* ReO3-type aluminum fluoride: PBEsol volume per atom 11.7 Å³ per atom; vs experiment: AlF3 (R-3c): volume 10.92 Å³/atom (diffraction)
* GaVO4 (Cmmm): PET-MAD-S 1.6 (machine-learned potential) volume per atom 9.8 Å³ per atom
* Ba4BiSb (I4mm), -1% biaxial strain in the (001) plane: PET-OMat-S (machine-learned potential) volume per atom 44.7 Å³ per atom
* B2 ScAl (Pm-3m), -1% biaxial strain in the (001) plane: MACE-MPA-0 (machine-learned potential) volume per atom 19.4 Å³ per atom
* face-centered cubic platinum: LAK volume per atom 16.1 Å³ per atom; vs experiment: volume 15.08 Å³/atom (diffraction)
* MoNb2N3 (P-3m1): PBE volume per atom 10.5 Å³ per atom
* SrCaTi2O6 (Cmmm): PBE+U volume per atom 12.0 Å³ per atom
* TiMoSi4 (Amm2): PBE volume per atom 14.3 Å³ per atom
* titanium dioxide-II, +1% uniaxial strain along [001]: Buckingham (force field) volume per atom 10.0 Å³ per atom; vs experiment: unstrained TiO2 (P42/mnm): volume 10.40 Å³/atom (diffraction)
* HgZn5S4Se2 (Cm), +1% biaxial strain in the (001) plane: SevenNet-0+D3(BJ) (machine-learned potential) volume per atom 21.8 Å³ per atom
* Ho2Fe14Ga3C2 (C2/m): PBE volume per atom 12.7 Å³ per atom
* HgFI (P-4m2): LDA volume per atom 24.7 Å³ per atom
* Na2LiCo3O6 (C2/m), +1.5% biaxial strain in the (001) plane: PET-OMat-S (machine-learned potential) volume per atom 9.3 Å³ per atom
* Ca3AsBi (Pm-3m): PET-OMat-S (machine-learned potential) volume per atom 33.8 Å³ per atom
* WTiO4 (Cmmm): PET-MAD-S 1.6 (machine-learned potential) volume per atom 10.8 Å³ per atom
* rocksalt lead selenide: r2SCAN+rVV10 volume per atom 28.8 Å³ per atom; vs experiment: volume 28.71 Å³/atom (diffraction)